[HSE06] 6H-PbI₂: theoretical widest gap near the Fermi level = 2.953 eV, theoretical gap between filled and empty levels = 2.953 eV; vs measured: PbI2 (P-3m1): band gap 2.32 eV (298 K, direct)
[HSE06@PBE] MgCd₂S₂Se (space group Cm), -2.4% biaxial strain in the (11-20) plane, indexed on the ordered cell: theoretical widest gap near the Fermi level = 1.958 eV, theoretical gap between filled and empty levels = 1.958 eV
[PBE0@PBE] wurtzite CdSe: theoretical widest gap near the Fermi level = 2.245 eV, theoretical gap between filled and empty levels = 2.245 eV; vs measured: band gap 1.74 eV (α, 298 K)
[rev-vdW-DF2] WMoTe₄ (space group P-6m2), niobium at the tungsten position, 1 out of 4: theoretical widest gap near the Fermi level = 0.506 eV, theoretical gap between filled and empty levels = 0.000 eV
[revPBE] Ag₃SbSe₃ (space group R3c), cadmium at the antimony position, 1 out of 4: theoretical widest gap near the Fermi level = 0.935 eV, theoretical gap between filled and empty levels = 0.000 eV
[HSE06@PBE] Ba₂HfZrO₆ (space group P4/mmm), neutral oxygen vacancy (next to 2 Zr), supercell of 30 atoms: theoretical widest gap near the Fermi level = 3.686 eV, theoretical gap between filled and empty levels = 1.189 eV
[WC] α-cristobalite SiO₂ (space group P4₁2₁2), neutral oxygen vacancy, supercell of 24 atoms: theoretical widest gap near the Fermi level = 5.795 eV, theoretical gap between filled and empty levels = 5.795 eV; vs measured: undoped SiO2 (α-quartz, P3121): band gap 8.9 eV
[r2SCAN] WMoS₄, bismuth at the molybdenum position in a sheet, 16.7% Bi-doped: theoretical widest gap near the Fermi level = 0.554 eV, theoretical gap between filled and empty levels = 0.000 eV
[r2SCAN] WMoS₂Se₂ (space group Pm), rhenium at the molybdenum position (site 2 of 2), 25% Re-doped: theoretical widest gap near the Fermi level = 0.636 eV, theoretical gap between filled and empty levels = 0.000 eV; vs measured: WMoS2Se2 (alloy, P63/mmc): optical gap 1.74 eV (nanostructure, UV-Vis absorbance)
[LDA] Ga₅PAs₄ (space group Cm), neutral arsenic vacancy (site 1 of 4), supercell of 30 atoms (remark: doubtful): theoretical widest gap near the Fermi level = 0.406 eV; vs measured: undoped Ga5PAs4 (alloy, F-43m): band gap 1.62 eV (300 K)
[HSE06] YSc2InN4 (space group I-4m2), neutral In vacancy, under -0.75% of biaxial strain in the (001) plane, 40-atom cell (remark: doubtful: the moment doesn't fit the electron count, so bands are partly filled on this k-mesh): theoretical widest gap near the Fermi level = 1.181 eV, theoretical gap between filled and empty levels = 0.000 eV, net spin moment of the cell = 1.998 μB, largest spin moment on one atom = 0.215 μB
[HSE06@PBE] GeSiO₄ (space group P2₁), neutral fluorine in an interstitial position, supercell of 24 atoms: theoretical widest gap near the Fermi level = 3.168 eV, theoretical gap between filled and empty levels = 2.544 eV, net spin moment of the cell = 1 μB, largest spin moment on one atom = 0.375 μB